Computed values

Crystal  Symmetry  System  experiment  Theory  Remark  Result
InGa3PAs3  Amm2  -  -  r2SCAN  -  unit-cell parameter a 4.044 Å; lattice parameter b 8.102 Å; unit cell dimension c 11.48 Å; mass density 5.119 g/cm3; average nearest-neighbor distance ⟨dNN⟩ 2.459 Å
W2RuPt  Cmmm  -  -  HISS  -  calculated band gap 0.0 eV
ScNbB2  Amm2  -  -  SevenNet-l3i5 (machine-learned potential)  without LO-TO splitting  highest optical phonon frequency at Γ 572 cm^-1
monoclinic BaCO3  -  at 8 GPa  -  PBEsol+D3(BJ)  -  calculated lowest direct bandgap 4.739 eV
CsCl-type CoSi  Pm-3m  +2.25% shear strain between [001] and [110]  unstrained CoSi (B20 cubic, P213): highest zone-centre phonon = 423.4 cm⁻¹ (single crystal, 40 K, inelastic neutron scattering)  HSE06  without LO-TO splitting  highest optical phonon frequency at Γ 302 cm^-1
K2NaSbO4  I-4  -  -  LDA  doubtful  directionally averaged hole effective mass (harmonic mean) 5.464 m0
chalcopyrite ZnGeP2  I-42d  +1.12% shear strain between [100] and [001]  unstrained ZnGeP2 (I-42d): smallest direct gap = 2.34 eV (300 K, reflectance spectra)  LDA  -  calculated lowest direct bandgap 1.173 eV
Zr2TiSe3H3I3  Cm  -  -  PET-OMAD-S+D3(BJ) (machine-learned potential)  -  average volume per atom 18 Å3/atom
fluorite-type FeSi2  -  -  a = 5.43 Å (γ, cubic CaF2 type, metastable phase); FeSi2 (Cmce): density = 4.74 g/cm³  r2SCAN  -  unit-cell parameter a 5.343 Å; mass density 4.877 g/cm3; average nearest-neighbor distance ⟨dNN⟩ 2.314 Å
Ti3Co  Immm  -  -  PBEsol  -  average volume per atom 14 Å3/atom
Hf2CAl  R3m  -  -  LDA  -  average volume per atom 16 Å3/atom
Sc2AsPSe6Te2  P1  -  -  r2SCAN50  -  calculated lowest direct bandgap 3.232 eV